Computed values

orthorhombic NiPdAg4 (Pmmm) (on the lattice of PtPdAg4) was studied in PBEsol, where its lowest optical-branch frequency at the BZ center (negative for an imaginary mode) equals 47.72 cm^-1.
Within PBEsol, L21 TiFe2Ga is found to have a lowest optical-branch frequency at the BZ center (negative for an imaginary mode) of 230.0 cm^-1.
Within PBEsol, monoclinic ScTaO4 (C2/c) is found to have a lowest optical-branch frequency at the BZ center (negative for an imaginary mode) of 105.2 cm^-1, a mean κ_lat (T = 300 K) of 3.753 W m-1 K-1 and a mean phonon thermal conductivity κ_ph at 300 K, excluding phonon-isotope scattering of 3.754 W m-1 K-1.
Within r2SCAN, CuNiCo4 (F-43m) is found to have a lowest optical-branch frequency at the BZ center (negative for an imaginary mode) of 62.94 cm^-1.
VMoP2 (P-3m1) was studied in HSE06, where its lowest optical-branch frequency at the BZ center (negative for an imaginary mode) equals 228.9 cm^-1.
CaMgSe2 (P4/mmm) was studied in PBEsol, where its lowest optical-branch frequency at the BZ center (negative for an imaginary mode) equals 70.04 cm^-1, its mean electronic dielectric constant ε_∞ equals 6.593 and its zero-frequency electronic refractive index (directional average) equals 2.568.
Within PET-MAD-S 1.6 (machine-learned potential), rhombohedral Hg2SeTe (R3m) (on the lattice of Cd2SeTe) is found to have a lowest optical-branch frequency at the BZ center (negative for an imaginary mode) of 13.06 cm^-1.
Within PBEsol, tetragonal ZrTiSn (P4/nmm) is found to have a lowest optical-branch frequency at the BZ center (negative for an imaginary mode) of 83.81 cm^-1, a phonon resistivity ρ_ph perpendicular to c at T = 300 K of 30.24 μΩ·cm, an e-ph resistivity at 300 K (I ∥ c) of 122.5 μΩ·cm, an electron-phonon coupling constant λ of 0.390 and a conduction-electron mean free path at 300 K of 3.575 nm.
Within PBEsol, half-Heusler TiCoSb (+0.75% biaxial strain in the (001) plane) is found to have a lowest optical-branch frequency at the BZ center (negative for an imaginary mode) of 230.7 cm^-1, a mean κ_lat (T = 300 K) of 23.00 W m-1 K-1, a phonon thermal conductivity perpendicular to the c-axis at 300 K of 22.78 W m-1 K-1, a lattice thermal conductivity κ_L along c at 300 K of 23.42 W m-1 K-1 and a mean phonon thermal conductivity κ_ph at 300 K, excluding phonon-isotope scattering of 23.54 W m-1 K-1. Experiment gives unstrained TiCoSb (F-43m) a thermal conductivity of 19 W/(m K) (polycrystal, 295 K). Experiment gives unstrained TiCoSb (half-Heusler, F-43m) a thermal conductivity of 24 W/(m K) (298 K) and a thermal conductivity of 8.07 W/(m K) (300 K, lattice part, electronic part subtracted by Wiedemann-Franz law).
tetragonal double perovskite Sr2CdWO6 (at 6 GPa) was studied in r2SCAN, where its lowest optical-branch frequency at the BZ center (negative for an imaginary mode) equals -71.45 cm^-1, its mean electronic dielectric constant ε_∞ equals 4.344, its zero-frequency electronic refractive index (directional average) equals 2.084 and its double refraction (n_e − n_o) equals 0.013.
ZrSi2 (Cmcm) (+1.5% uniaxial strain along [100]) was studied in PET-OMat-S (machine-learned potential), where its lowest optical-branch frequency at the BZ center (negative for an imaginary mode) equals 142.1 cm^-1.
Within PBEsol, BeZn3Se2Te2 (Pmm2) is found to have a lowest optical-branch frequency at the BZ center (negative for an imaginary mode) of 48.03 cm^-1, a mean electronic dielectric constant ε_∞ of 7.949 and a zero-frequency electronic refractive index (directional average) of 2.820.